First-principles data

crystal  symmetry  case  measured  method  calculated electronic band gap [eV]
zinc-blende ZnSe  F-43m  +4.5% uniaxial strain along [110]  unstrained ZnSe (F-43m): band gap 2.82 eV  HSEsol  2.1